Calculated properties

Within DFT-HSE06, BaNO2Ta (space group P4/mmm) is found to have a theoretical minimum direct band gap of 1.54 eV and a theoretical SOC-corrected band gap of 1.43 eV. In the lab, BaNO2Ta (Pm-3m) shows a band gap of 1.88 eV (powder, UV-vis diffuse reflectance).
Within r2SCAN, with a whole hole, Sr2Au3Si (strontium gold silicide) (space group Pmm2) (element: Si, hole: whole) is found to have a position of the first maximum in the first derivative of the full-core-hole Si K-edge XAS spectrum of 1838.5 eV, a Si K-edge first-peak energy with a full core hole of 1839.2 eV, an absorption cross-section at the first Si K-edge peak with a full core hole of 0.09 Mb and a position of the most intense feature in the silicon K-edge spectrum calculated with a full 1s hole of 1845.1 eV.
Ge7PdTe16 (space group I-4) was studied in DFT-HSE06, where its theoretical bandgap equals 0.00 eV.
MgMo2O7 (space group P21/c) (start: r²SCAN) was studied in GW (G0W0@r2SCAN), where its theoretical bandgap equals 6.38 eV.